Calculated properties

Formula; Space group; System; Theory; Remark; Result; observed
CaTl2I4; C2/m; (100) surface, 19.6 Å film; r²SCAN; doubtful: the cells may differ in a second way, such as a distortion that only some of them made, so their differences needn't come from the stated change; electron affinity 2.90 eV; -
Hf₂NiC(001) slab; #63; 6.7 Å thin film; HSE06; -; density of states within about 0.2 eV of the Fermi level 0.262 states/eV per atom; -
Sr₃Mn₂FeO₉; #156; Na incorporated on the Sr sublattice (Na_Sr) (site 2 of 3), 1 of 9 replaced; r²SCAN; -; substitution energy 4.69 eV; -
SrPt2Zn4; P42/mnm; -; r²SCAN; -; "lattice constant a 7.722 Å; lattice constant c 4.145 Å; density 9.932 g/cm³; mean distance to the nearest neighbour 2.653 Å; shortest distance between two atoms 2.590 Å"; -
YPo; Fm-3m; -; r²SCAN; -; "lattice constant a 6.337 Å; density 7.776 g/cm³; mean distance to the nearest neighbour 3.168 Å; mean distance from Y to its 6 nearest neighbours 3.168 Å"; a = 6.251 Å (diffraction)
Ag₂RhCl₆; #148; neutral O interstitial defect (Oᵢ), 36 atoms per supercell, pure elements as reference; MACE-MPA-0 (machine-learned potential); doubtful: it includes the strain energy of another functional's geometry; defect formation energy 2.57 eV; -
BaMg2P2; I4/mmm; Si substituting for P, 1 in 18; TASK; -; "net spin moment of the cell 0.969 μB; largest spin moment on one atom 0.187 μB"; -
Co(0001) slab; #191; 8.0 Å thin film; HSE06; doubtful: the cells may be in different spin or electronic states, so their differences needn't come from the stated change; "density of states within about 0.2 eV of the Fermi level 0.203 states/eV per atom; spin polarisation near the Fermi level -23.21 %; largest spin moment on one atom 2.305 μB"; -
NaIn₂I₃(001) slab; #71; 14.3 Å thin film; PBEsol; -; surface energy 0.14 J/m²; -
FrAgSnCl₅F; #1; -; r²SCAN; -; volume 31.6 Å³ per atom; -
RuPtNi₃Al₅(110) slab; #99; 8.4 Å thin film; vdW-DF2; doubtful: it includes the strain energy of another functional's geometry; surface energy 1.05 J/m²; -
stannite Cu₂HgGeS₄; -; Ni incorporated on the Hg sublattice (Ni_Hg), 1 of 4 replaced; HSE06; -; "calculated widest gap near the Fermi level 0.893 eV; calculated gap between filled and empty levels 0.000 eV; largest spin moment on one atom 1.235 μB"; undoped Cu2HgGeS4 (high-temperature orthorhombic, Pmn21): band gap = 1.6 eV